First-principles data

According to r²SCAN+U, BiNi2ScO6 [R3, rhombohedral] has a largest atomic moment of 1.68 μB, a magnetisation of 0.00 T and a lead of parallel spins over the best other order of -27 meV per magnetic atom. According to r²SCAN+rVV10, MnPSe3 [C2/m, monoclinic] has a largest atomic moment of 4.38 μB, a magnetisation of 0.00 T and a lead of parallel spins over the best other order of -47 meV per magnetic atom. In experiments on MnPSe3 (layered rhombohedral, R-3), the ordered moment is 4.666 μB (powder, for Mn, 15 K, neutron magnetic PDF). At the r2SCAN level, CrFe15P64 [C2, monoclinic] (remark: the magnetic order is undecided) shows a largest atomic moment of 1.74 μB, a magnetisation of 0.02 T and a lead of parallel spins over the best other order of 0.0 meV per magnetic atom. According to r2SCAN, Mn4FeGe3 [P-31m, trigonal] has a largest atomic moment of 3.46 μB, a magnetisation of 1.58 T, a size of the spin polarisation at Fermi level of 16 % and a lead of parallel spins over the best other order of 89 meV per magnetic atom. In experiments on Mn0.8Fe0.2Ge0.6 (alloy, P63/mcm), the saturation moment per atom is 1.469 μB (saturation moment per metal atom).